Calculated properties

Q: What does r2SCAN+rVV10 give for LiYTeSe (R3m)?
A: The shear elastic modulus is 24 GPa and the Young's modulus is 59 GPa.

Q: What does DFT-r2SCAN give for MgTaN2 (P63/mmc)?
A: The E_f is -1.3 eV/atom.

Q: What does r2SCAN+rVV10 give for CoAu2Te5 (P-6m2)?
A: The net spin moment is 0.0 μB/atom.

Q: What does r2SCAN+U give for ordered Ga0.5Al0.5V2O4 (I-4m2)?
A: The max. AM spin splitting is 0.33 eV, the mean altermagnetic spin-splitting energy ⟨ΔE⟩ is 0.054 eV and the E(lowest non-altermagnetic order) − E(lowest altermagnetic order) is 17.4 meV per magnetic atom.

Q: What does DFT-r2SCAN give for hexagonal palladium silicide(30-32)?
A: The surface energy is 1.5 J m-2.

Q: What does DFT-r2SCAN give for Ti2B2O7 (C2/m)?
A: The E_f is -2.9 eV/atom.

Task: estimate the HSE06 fit to orders result for murdochite (PbCu6O8) (transition: Néel).
Answer: Curie-Weiss temperature from HSE06 energy mapping -171 K

Q: What does DFT-r2SCAN give for TbZrVO6 (Pc) (remark: 4f levels left out)?
A: The theoretical band gap is 2.8 eV.

Task: estimate the DFT-r2SCAN result for Co4MnSe8 (F-43m).
Answer: ρ 6.08 g cm⁻³, ΔE vs. competing phases 44 meV per atom, cohesive energy per atom 3.64 eV/atom and Fermi-level density of states 0.17 per eV per atom

Task: estimate the DFT-r2SCAN result for BiAlO3 (Pnma) (no spin).
Answer: theoretical band gap 3.0 eV

Task: estimate the DFT-r2SCAN result for ZnGa2SiO6 (P21/c).
Answer: net spin moment 0.0 μB/atom

Task: estimate the DFT-r2SCAN result for the (011) surface of Mn3IrAl (P212121).
Answer: surface energy 1.9 J m-2

Task: estimate the optB86b-vdW result for rhombohedral germanium selenide.
Answer: volume 23 A^3/atom
In experiments on GeSe (Pnma), the volume is 22.57 Å³/atom (diffraction).

Q: What does r2SCAN+U give for CuCd3Os4O13F (Cm)?
A: The bulk modulus K is 172 GPa.

Task: estimate the r2SCAN+rVV10 result for SiS (C2/c).
Answer: shear elastic modulus 26 GPa and Young's modulus 63 GPa

Task: estimate the DFT-r2SCAN result for La3Zn3Si2 (Cmcm).
Answer: net spin moment 0.0 μB/atom